compound, symmetry, system, theory, remark, result, lab value
ScZrGe, P4/nmm, -, DFT-PBEsol, -, (ρλ)_c 25.43 10⁻¹⁶ Ω m², -
Cd2SeTe, P3m1, -, PET-OMAD-S (machine-learned potential), -, E_form -0.45 eV/atom, -
vanadium diphosphide, C2/m, -, DFT-PBEsol, -, volume per atom 13.2 Å³/atom, -
ScO2, P-1, +1% uniaxial strain along [001], optB88-vdW, -, electronic DOS in a window of about ±0.2 eV centered on the Fermi energy 0.326 states/eV per atom, -
La1 Si1 Zn1, P-6m2, +1% (0001) biaxial strain, DFT-PBEsol, -, volume per atom 22.0 Å³/atom, -
Ge5 Hf1 N8, R-3m, -, PET-MAD-S 1.6 (machine-learned potential), -, lowest zone-center optical phonon frequency (negative if imaginary) 98.05 cm-1; average lattice thermal conductivity at room temperature 12.15 W/mK; phonon thermal conductivity κph in the plane normal to c at room temperature 9.925 W/mK; c-axis lattice thermal conductivity at room temperature 16.59 W/mK; lattice thermal conductivity (κxx + κyy + κzz)/3 at room temperature with one isotope per element 12.49 W/mK, -
Ag1 K1 Rb1 Sb1, Ama2, -, DFT-r2SCAN, -, electron effective mass m* 0.45 m0, -
B2NP, I-42d, -2.4% biaxial strain in the (001) plane, DFT-HSE06, -, theoretical energy band gap 3.15 eV, -
α-VIr, Cmmm, -, DFT-r2SCAN, -, maximum first-shell Ir–neighbour separation r_max 2.915 angstrom, -
tetragonal lanthanum orthovanadate, -, -, DFT-HSE06, -, volume per atom 15.1 Å³/atom, LaVO4 (P21/c): volume 13.91 Å³/atom (diffraction)
Mg4 S2 Se1 Te1, Amm2, -, DFT-HSE06, -, theoretical smallest direct gap 2.532 eV; directional harmonic mean hole mass ⟨1/mh*⟩⁻¹ 0.518 m0, -
strontium gallium tantalate, C2/m, -, DFT-r2SCAN, -, E_form -3.08 eV/atom, -
ordered Mg0.5Hg0.5Se, P-4m2, -, B3LYP+SOC, -, volume per atom 28.9 Å³/atom, -
Al1 Ba3 F1 O4, I4/mcm, -, DFT-r2SCAN, -, calculated density 5.762 g/cm³; avg. NN distance rNN 2.200 angstrom; lattice parameter along the a axis 7.223 angstrom; lattice parameter c 11.53 angstrom; average distance from the Ba site to its first coordination shell 2.845 angstrom, -
potassium metaarsenate, R-3, -, GW (G0W0 from r2SCAN), -, theoretical energy band gap 5.92 eV, -
Ga4NP2As, P-4m2, -, DFT-r2SCAN, -, volume per atom 18.3 Å³/atom, -
Au1 In5 Sc1, P4/mmm, -, PET-OMAD-S (machine-learned potential), -, bulk modulus K 65 GPa, -
Ac2 La1 Na3 Te6, C2/m, -, DFT-r2SCAN, -, static εr 13.9, -
RbCa2Cl5, Immm, at 3 GPa, LDA (VWN), -, theoretical smallest direct gap 4.507 eV, -
LaAgMgAl4, P4/mmm, on the lattice of LaAgMgIn4, PET-OMAD-S (machine-learned potential), -, lowest zone-center optical phonon frequency (negative if imaginary) 38.76 cm-1, -
Ga1 In1 Mg1 Se2 Te2, C2, -, DFT-r2SCAN, -, lowest zone-center optical phonon frequency (negative if imaginary) 59.90 cm-1; ⟨ε∞⟩ 6.855; direction-averaged n(0) 2.618, -
Mn1 Zn12, Im-3, -, SevenNet-l3i5 (machine-learned potential), -, volume per atom 15.3 Å³/atom, -
Cu3 S3 Se1 Ta1, R3m, with the lattice vectors of Cu3VS3Se, DFT-r2SCAN, -, theoretical smallest direct gap 2.396 eV, -
BeCdSi2Bi4, I-4, -, PET-OMat-S (machine-learned potential), -, bulk modulus K 41 GPa, -
Ag1 Ti1, P-6m2, "(1,1) superlattice", DFT-PBEsol, -, calculated density 7.880 g/cm³; avg. NN distance rNN 2.803 angstrom; lattice parameter along the a axis 2.803 angstrom; lattice parameter c 4.821 angstrom; average distance from Ti to its 12 nearest neighbors 2.854 angstrom; average distance from Ag to its 12 nearest neighbors 2.854 angstrom, -
Mg1 Pb1 Y1 Zn2, I-4m2, -, DFT-PBEsol, -, C33 121.0 GPa; C44 35.82 GPa; VRH Poisson's ratio 0.257; longitudinal sound velocity vl (polycrystalline) 3.998 km s⁻¹; transverse acoustic velocity vT in polycrystalline form 2.285 km s⁻¹; Debye temperature from elastic constants 273.4 K, -
C3 Ca1 Cd2 N6, C2/m, -, mTASK, -, theoretical energy band gap 3.98 eV, -
Lu3 S8 Y1, P1, -, r2SCAN+rVV10, -, E_form -2.04 eV/atom, -
In3 S2 Te1, C2/m, -, PET-OMAD-S+D3(BJ) (machine-learned potential), -, bulk modulus K 31 GPa, -
C1 Hf1 N1 Zr1, Pmm2, -, DFT (LDA), -, volume per atom 11.8 Å³/atom, -
Al1 Cr2 N3 Y6, C2/m, -, PET-OMat-S (machine-learned potential), not the ground state, transverse acoustic velocity vT in polycrystalline form 2.829 km s⁻¹; Debye temperature from elastic constants 345.3 K, -
Ga4C3, R-3m, "+1.6% biaxial strain in the (0001) plane, other dimensions held", DFT-HSE06, -, theoretical smallest direct gap 1.915 eV; energy relative to the unstrained structure 8.466 meV atom⁻¹; average in-plane stress (tensile positive) 6.615 GPa, -